DFT results

LaAuO2 [R-3m], (11-20) surface, 3.9 Å film
functional: HSE03
theoretical smallest direct gap: 4.003 eV

Fe3Co2Ni [P4/mmm], (110) surface, 8.1 Å film
functional: GGA-PBE
mean distance to the nearest neighbour: 2.410 Å
distance between the film's outermost nuclei: 6.323 Å
shortest distance between two atoms: 2.365 Å

ordered GeSe0.5S0.5 [Pmc2_1], freestanding sheet, 1 layer
functional: rev-vdW-DF2
electron affinity: 3.5 eV

beryllium mercury zinc sulfide (BeHg3Zn2S6) [Cm], iodine at the sulfur position (site 5 of 6), 16.7% I
functional: r²SCAN
lattice constant a: 22.56 Å
lattice constant b: 3.923 Å
lattice constant c: 7.154 Å
mean distance from the doped site to its 4 nearest neighbours: 2.999 Å
change in volume per atom: 9.824 %

Rh-Pt compound RhPt [P4/mmm], (101) surface plane, 15.8 Å film
functional: LDA
density of states within about 0.2 eV of the Fermi level: 1.906 states/eV per atom

Pb-Bi compound PbBi [P4/mmm], (110) surface plane, 12.2 Å film
functional: GGA-PBE
density of states within about 0.2 eV of the Fermi level: 0.594 states/eV per atom

PbS2 (lead(IV) sulfide) [I4/mcm], (100) surface plane, 6.1 Å film
functional: GGA-PBEsol
ionization potential: 4.8 eV

ordered Sn0.5Ge0.5Se [Pmc2_1]
functional: rVV10
volume: 27 Å³/atom

C49 zirconium disilicide, (110) surface plane, 3.6 Å film
functional: GGA-PBE
remark: doubtful
density of states within about 0.2 eV of the Fermi level: 0.675 states/eV per atom

ordered AlAs0.5P0.5 [Pmc2_1], (010) surface plane, 20.4 Å film
functional: MACE-MPA-0 (machine-learned potential)
surface energy: 0.6 J/m2

titanium nickel silicide (TiNiSi2) [Pmmn]
functional: LDA
density of states within about 0.2 eV of the Fermi level: 0.343 states/eV per atom

copper tin oxide (CuSnO2) [P4mm], freestanding sheet, 3 layers
functional: PBE+D3(BJ)
cleavage energy: 0.4 J/m2

SiC (silicon carbide) [C2/m], (100) surface plane, 14.9 Å film
functional: LDA
remark: doubtful: it includes the strain energy of another functional's geometry
surface energy: 1.6 J/m2
measured: SiC (phase not stated): mean surface energy 2.8 J/m² (ceramic)

ilmenite-type LiNbO3 [R-3], (11-20) surface, 10.4 Å film
functional: HSE06@PBE
theoretical band gap: 5.7 eV
measured: bulk LiNbO3 (R3c): band gap 3.88 eV (UV absorption edge)

NaPb2ReO6 [Fm-3m]
functional: GGA-PBEsol
formation energy: -1.4 eV/atom

NbRuCuAl [Pmmm]
functional: GGA-PBEsol
density of states within about 0.4 eV of the Fermi level: 0.544 states/eV per atom